## triclinic C$_8$H$_{16}$N$_2$O$_8$S$_2$ in P-1, No. 2
r²SCAN+D3(BJ) results
theoretical smallest direct gap: 3.716 eV

## orthorhombic Mg-Ru-Ga compound MgRuGa in Amm2, No. 38
r2SCAN results
ΔE$_f$: -0.26 eV per atom

## triclinic C$_{12}$H$_7$NO$_3$ in P-1, No. 2, at a pressure of 3 GPa
rVV10 results
atomic volume: 8.5 Å^3/atom
experimental value: C12H7NO3 (P-1) at ambient pressure: volume 10.20 Å³/atom (293 K, diffraction)

## hexagonal BiTe (bismuth telluride) in P6$_3$/mmc, No. 194
optB86b-vdW results
theoretical E$_{gap}$: 0.00 eV

## orthorhombic MgIrRuMnC in Pmmm, No. 47
PBEsol results
remark: not the ground state
compression modulus: 202 GPa

## RbZn4P3 in R-3m
HSE06 results
theoretical E$_{gap}$: 1.06 eV

## cubic Ag-Ga compound AgGa in Pm-3m, No. 221
LDA results
DOS within ~0.2 eV of E$_F$: 0.358 states/eV per atom
average band velocity magnitude at E$_F$: 11.33 10⁵ m/s

## orthorhombic Lu$_2$O$_3$ (lutetium oxide) in Cmcm, No. 63, -3% (010) biaxial strain, out-of-plane dimension fixed
PBEsol results
median photon energy of the optical transitions: 8.929 eV
strain energy per atom: 31.86 meV atom⁻¹
mean biaxial stress (tension positive): -14.03 GPa

## Ag2HgSiSe4 in Pmn21
SevenNet-0 (machine-learned potential) results
remark: without LO-TO splitting
highest Γ-point phonon frequency: 388 cm⁻¹

## monoclinic C$_2$H$_6$Hg$_2$O$_6$S$_2$ in C2/c, No. 15, at a pressure of 6 GPa
r²SCAN+D3(BJ) results
electron effective mass m*: 0.74 m0

## Cs4RhO4 in C2/m
N12 results
maximum spin magnetic moment on a single atom: 1.470 Bohr magnetons

## tetragonal Ta-Mo-Pd compound Ta$_2$MoPd$_9$ in P4/mmm, No. 123
r2SCAN results
total magnetic moment per atom: 0.35 μ_B/atom

## tetragonal SnGeSe$_4$ in P-42c, No. 112
revTPSS results
ΔE$_f$: -0.32 eV per atom

## tetragonal La$_2$Ir$_4$GePb$_3$ in P-4m2, No. 115
BLYP results
DOS within ~0.2 eV of E$_F$: 0.583 states/eV per atom

## triclinic C$_{10}$H$_6$I$_2$N$_2$O$_4$ in P-1, No. 2
HSE06+D3 results
theoretical smallest direct gap: 2.198 eV

## rhombohedral Pb$_3$CdSnTe$_5$ (lead cadmium tin telluride) in R3m, No. 160, R3m ordered phase, 7% dissimilar pairs
r2SCAN results
theoretical E$_{gap}$: 0.23 eV